At the HSE06 level, LiCdInSe₃ (Cm, no. 8) (biaxial ε∥ = +1%, (010) plane) shows a me* of 0.18 m0.
As measured, unstrained Li2CN2 (I4/mmm) has a volume of 11.78 Å³/atom (diffraction). According to LDA, Li2CN2 (I4/mmm) (+1% biaxial strain in the (001) plane) has a volume per atom of 11.1 Å³/atom.
At the HSE06+D3 level, N (P42/mnm) (at 2 GPa) (remark: doubtful: two programs disagree under rVV10) shows a unit cell dimension a of 3.669 Å, a minimum first-shell distance around N of 1.101 Å, a maximum distance from N to its first-shell neighbors of 1.101 Å and a volume change of -21.12 %.
According to OFR2, FeCo2Ni2Pt (Cm) has an electronic DOS in a window of about ±0.4 eV centered on the Fermi energy of 0.941 states/eV per atom, an electron spin polarization in an energy window around EF of -58.12 % and a max. atomic spin moment ms of 2.904 Bohr magnetons.